In experiments on unstrained HfCl4 (P2/c), the volume is 27.35 Å³/atom (diffraction). According to PET-OMAD-S+D3(BJ) (machine-learned potential), HfCl4 (P2/c, monoclinic) (-0.5% [001] uniaxial strain) has a V/N of 25.3 Å^3/atom.
According to SevenNet-l3i5 (machine-learned potential), TaNbC2 (R-3m, rhombohedral) has a V/N of 11.3 Å^3/atom.
Measurements on unstrained Al2Cu (I4/mcm) find a volume of 14.96 Å³/atom (diffraction). At the EAM (force field) level, Al2Cu (C2/m) (+0.5% biaxial strain in the (001) plane) shows a V/N of 13.6 Å^3/atom.
According to LDA, Ge2CO2 (I-4m2, tetragonal) (biaxial ε∥ = -1.6%, (001) plane) has a V/N of 11.3 Å^3/atom.
According to PBE+D3, Mg3ZnO4 (Pm-3m, cubic) has a V/N of 9.5 Å^3/atom.
According to SevenNet-l3i5 (machine-learned potential), Sr2ZrSnO6 (P4/mmm) has a V/N of 14.4 Å^3/atom.
At the PBEsol level, TlGaBi2 (P4/mmm, tetragonal) (-0.8% [100] uniaxial strain) shows a V/N of 27.8 Å^3/atom.
According to PET-OMAD-S (machine-learned potential), GeTiCSn (Pmm2, orthorhombic) (biaxial ε∥ = +1%, (001) plane) has a V/N of 19.2 Å^3/atom.
As measured, LiGaO2 (Pna21) has a volume of 10.75 Å³/atom (diffraction). At the SevenNet-l3i5 (machine-learned potential) level, α-LiGaO2 (R-3m, rhombohedral) shows a V/N of 9.2 Å^3/atom.
According to LDA, GaAlAs2 (P3m1, trigonal) has a V/N of 22.3 Å^3/atom.
According to optB88-vdW, Sr2TiHfO6 (P4/mmm, tetragonal) has a V/N of 13.2 Å^3/atom.
According to optB88-vdW, cubic Li3Bi (Fm-3m, cubic) has a V/N of 18.7 Å^3/atom.
In the lab, unstrained PrRu3B2 (P6/mmm) shows a volume of 13.38 Å³/atom (diffraction). According to SevenNet-0 (machine-learned potential), PrRu3B2 (P6/mmm, hexagonal) (biaxial ε∥ = -3%, (0001) plane) has a V/N of 13.3 Å^3/atom.
At the PBE+U level, FeCr2Ge2O8 (P21/c, monoclinic) shows a V/N of 11.7 Å^3/atom.
Experimentally, unstrained Fe2O3 (C2/c) has a volume of 10.07 Å³/atom (293 K, diffraction). At the PBEsol level, Fe2O3 (R-3c, rhombohedral) (biaxial ε∥ = -1.5%, (0001) plane) shows a V/N of 8.4 Å^3/atom.
According to PET-OMat-S (machine-learned potential), Co2PtPd (Cmmm, orthorhombic) (+1% [001] uniaxial strain) has a V/N of 13.4 Å^3/atom.
In experiments on unstrained TiN (Fm-3m), the volume is 9.49 Å³/atom (diffraction). At the SCAN level, rock-salt TiN (Fm-3m) (+3.6% biaxial strain in the (001) plane) shows a V/N of 10.0 Å^3/atom.
Measurements on Rb2LiVS4 (Fddd) find a volume of 27.53 Å³/atom (diffraction). According to r²SCAN, Rb2LiVS4 (Fddd, orthorhombic) has a V/N of 28.2 Å^3/atom.
According to PBEsol, KCNSe (Pbcm, orthorhombic) has a V/N of 22.1 Å^3/atom.
According to PBE, ScNbH2 (Pmmm, orthorhombic) (+1.6% [100] uniaxial strain) has a V/N of 11.8 Å^3/atom.
At the LAK level, Si3GeSn2 (Cm) shows a V/N of 25.8 Å^3/atom.
In experiments on unstrained WN (P-6m2), the volume is 10.23 Å³/atom (diffraction). At the PBEsol level, WC-type WN (biaxial ε∥ = +1%, (0001) plane) shows a V/N of 10.2 Å^3/atom.
At the SevenNet-0 (machine-learned potential) level, CSi4 (Cm, monoclinic) shows a V/N of 15.4 Å^3/atom.
Experimentally, NaWO3 (Pm-3m) has a volume of 11.41 Å³/atom (diffraction). According to optB86b-vdW, cubic NaWO3 has a V/N of 11.9 Å^3/atom.